Calculated properties

[HSE06] Ga₃La₂Sr (space group P4/mmm, No. 123): E_f = -0.52 eV per atom
[HISS] Ti₃TaC₂Si₂ (space group Pmm2, No. 25): average DOS within approximately ±0.2 eV of the Fermi level = 0.309 states/eV per atom
[r2SCAN+rVV10] 2H-WS2 (space group P63/mmc), +1% uniaxial strain along [11-20]: calculated band gap Eg = 1.09 eV; vs lab value: unstrained WS2 (2H, P63/mmc): band gap = 1.35 eV
[r2SCAN-L] Ni₂SrSi₂N (space group I4/mmm, No. 139), uniaxial [100] strain of +3%: average DOS within approximately ±0.2 eV of the Fermi level = 0.342 states/eV per atom, elastic strain energy = 5.127 meV atom⁻¹, applied uniaxial stress (σ > 0 for tension) = 3.844 GPa
[OFR2] WC-type TaC (space group P-6m2): average DOS within approximately ±0.2 eV of the Fermi level = 0.838 states/eV per atom, mean Fermi velocity ⟨vF⟩ = 3.651 10⁵ m/s
[r2SCAN] PtAlGe (space group F-43m), on the lattice of PtAlSn: avg. NN distance rNN = 2.670 angstrom, mean Ge-site bond distance (CN = 4) = 2.670 angstrom
[PBEsol] ScLa₄ (space group R-3m, No. 166), at p = 1.5 GPa (remark: without LO-TO splitting): top zone-centre optical mode = 155 cm-1
[PBEsol] Cr₃N₂ (space group R-3m, No. 166) (remark: without LO-TO splitting): top zone-centre optical mode = 652 cm-1